DFT results

[hybrid DFT (HSE06)] LiBa2CuP2 (space group P-6m2), (11-20) surface, 8.6 Å film: calculated min. direct gap = 1.428 eV
[BEEF-vdW] NbRhCoGa (space group F-43m): net magnetization = 0.50 μB/atom
[PBEsol+DMFT] Nb2Ga (space group I4/mmm): maximum dynamically screened moment of a d shell in the paramagnetic state = 0.161 μB, maximum equal-time d-shell moment = 1.740 μB, quasi-particle mass in units of the bare band mass = 1.118
[hybrid DFT (HSE06)] KSnH (space group #40), (100) facet, 7.0 Å film: calculated energy gap = 1.45 eV
[WC] chernovite (yttrium arsenate): average volume per atom = 13.2 Å³/atom [measured: volume = 12.40 Å³/atom (diffraction)]
[HISS] Cs4RuO4, (010)-oriented slab, about 13 Å thick (on the ordered crystal's own axes): calculated energy gap = 2.14 eV
[SevenNet-0 (machine-learned potential)] InSbTe2, point defect As_{Te} (5-fold site) in a sheet, 1 in 16: substitution energy E_sub = 0.37 eV
[DFT-LDA] AgHg2GaSe4 (space group I-42m), Bi substituting for Hg, 1 in 8 (remark: doubtful: it includes the strain energy of another functional's geometry): substitution energy E_sub = 1.12 eV
[HISS] TaAlB (space group #63): DOS within ~0.2 eV of E_F = 0.242 states/eV per atom
[DFT-LDA] TaNb2Al (space group #123): DOS within ~0.2 eV of E_F = 0.667 states/eV per atom
[r²SCAN+D3(BJ)] Ta4MoSe10 (space group #8): DOS within ~0.4 eV of E_F = 0.520 states/eV per atom
[DFT (PBEsol)] Ca2ZnSn (space group #123), neutral point defect V_{Sn}, 32-atom cell: DOS within ~0.4 eV of E_F = 0.488 states/eV per atom